Simulation summary

| Compound | Space group | System | observed | Theory | Remark | Result |
|---|---|---|---|---|---|---|
| magnesium scandium hafnium nitride (MgSc2HfN4) | P2/m, No. 10 | +1% uniaxial strain along [100] | - | PBEsol | - | density of states N(E) averaged over approximately EF ± 0.2 eV 0.042 states/eV per atom; energy relative to the unstrained structure 1.306 meV/atom; applied uniaxial stress (σ > 0 for tension) 3.762 GPa |
| calcite CaCO3 | R-3c | +1.5% biaxial strain in the (10-10) plane | CaCO3 (calcite, R-3c): highest zone-centre phonon 1440 cm⁻¹ (powder, film, micro-Raman) | PBEsol | without LO-TO splitting | maximum zone-center phonon frequency (no LO-TO splitting) 1426 cm-1 |
| manganese metasilicate | R-3, No. 148 | +1.6% biaxial strain in the (0001) plane, other dimensions held | - | r2SCAN | without LO-TO splitting | maximum zone-center phonon frequency (no LO-TO splitting) 768 cm-1 |
| YTeH | P-6m2, No. 187 | -2.4% uniaxial strain along [0001] | - | SevenNet-0+D3(BJ) (machine-learned potential) | - | volume 18.4 A^3/atom |